DFT results

According to HSE06, Na2ThSb2 [#164] (+2.25% shear strain between [1-100] and [11-20]) has a calculated band gap of 1.2 eV.

According to LDA, Hf2CN [#141] has a volume of 12 Å³/atom.

At the BEEF-vdW level, In2Zr2Se3S3 [#6] shows a calculated band gap of 0.0 eV.

According to PET-OMat-S (machine-learned potential), ZrFeC2 [#129] has an elastic constant C44 of 73.10 GPa, a Poisson's ratio (Hill average) of 0.298, a longitudinal speed of sound in a polycrystal of 7.440 km/s, a transverse speed of sound in a polycrystal of 3.993 km/s and an elastic Debye temperature of 612.1 K.

According to TASK, HfSnS4 [#164] (on the lattice of HfTiS4) has an electron effective mass of 0.59 m_e.

According to SevenNet-l3i5 (machine-learned potential), Y2SbO2 [#139] has a shear modulus (Hill average) of 24.64 GPa, a Young's modulus (Hill average) of 66.66 GPa, an elastic constant C11 of 129.5 GPa, an elastic constant C12 of 89.12 GPa, an elastic constant C13 of 36.06 GPa and an elastic constant C33 of 113.5 GPa.

According to AM05, Ta3B2 [#127] has a density of states within about 0.2 eV of the Fermi level of 0.262 states/eV per atom.

At the LDA level, Cd2SnCuO4 [Imm2] (remark: doubtful: it relaxed to a cell whose proportions differ from the given one's by over 8%) shows a density of states within about 0.2 eV of the Fermi level of 0.383 states/eV per atom.

According to r²SCAN, Mg4ZnCdO6 [#5] has an onset of strong absorption (10 per μm) of 4.367 eV, a reflectance at 589 nm of 9.739 %, a refractive index at 589 nm of 1.907, an extinction coefficient at 589 nm of 0.000, a refractive index at 193 nm of 2.080 and an extinction coefficient at 193 nm of 0.440.

At the MACE-MPA-0 (machine-learned potential) level, ErOH [F-43m] (remark: doubtful: the cell is unstable against strain in DFT) shows a bulk modulus of 131 GPa.

At the MACE-MPA-0 (machine-learned potential) level, MgWCo4Ga2 [#123] shows a bulk modulus of 166 GPa.

According to PBEsol, Ti2NbVO8 [Pmmm] has a density of states within about 0.4 eV of the Fermi level of 0.436 states/eV per atom, a spin polarisation near the Fermi level of 57.96 % and a largest spin moment on one atom of 1.245 μB.

According to LDA, Sr2IrPtGa4 [#38] (+1.5% biaxial strain in the (001) plane) has a density of states within about 0.2 eV of the Fermi level of 0.435 states/eV per atom.

According to r2SCAN+D3(BJ), NbSe2 [P63/mmc] has a volume of 22 Å³/atom. As measured, NbSe2 (P-6m2) has a volume of 22.24 Å³/atom (diffraction).

At the LDA level, B2 NiAl [#221] (remark: doubtful: it includes the strain energy of another functional's geometry) shows a formation energy of -0.7 eV/atom. Experimentally, it has a formation enthalpy of -120 kJ/mol (thermochemical measurement).

According to r2SCAN-L, TiAg [P4/mmm] has a volume of 17 Å³/atom. As measured, it has a volume of 17.17 Å³/atom (diffraction).

At the LDA+U level, Rb2MnF6 [P63mc] (spins alternating (0001) planes) (remark: doubtful: it includes the strain energy of another functional's geometry) shows an energy relative to the ferromagnetic start of 0.61 meV per Mn atom.

At the HSE06 level, ScPtNS [P4/mmm] shows a calculated band gap of 0.0 eV.

According to HISS, Fe2Cr3O12 [#14] (on the lattice of Fe2Se3O12) has a largest spin moment on one atom of 4.221 μB.

At the r²SCAN level, MgScNO [#57] (at 1.5 GPa) shows a volume of 12 Å³/atom.

At the PBEsol level, YCo2Si2 [#139] shows a density of states within about 0.2 eV of the Fermi level of 0.569 states/eV per atom.

At the r²SCAN level, Sc4In3N7 [#139] (at 12 GPa) shows a lattice constant a of 3.179 Å, a lattice constant c of 31.55 Å, a density of 6.484 g/cm³, a mean distance to the nearest neighbour of 2.207 Å, a shortest distance from In to its first shell of neighbours of 2.248 Å and a longest distance from In to its first shell of neighbours of 2.310 Å.

At the r²SCAN level, Lu6TaO12 [#148] (on the lattice of Y6TaO12) (remark: doubtful: the average over energy may be far from the value at the Fermi level itself, and can even change the other way) shows a density of states within about 0.4 eV of the Fermi level of 0.553 states/eV per atom.

According to r²SCAN, Na2ZnBr4 [Cmmm] (remark: doubtful) has a hole mass (harmonic mean over directions) of 1.219 m_e.